Ba2Si3O8 (#4), +0.75% biaxial strain in the (001) plane by PBEsol → static εr 10; vs experimental value: unstrained Ba2Si3O8 (P21/c): static permittivity = 8.2 (polycrystal, 98.6% dense, Hakki-Coleman resonator)
LiNO3 (#167), +1% uniaxial strain along [1-100] by PBEsol → static εr 7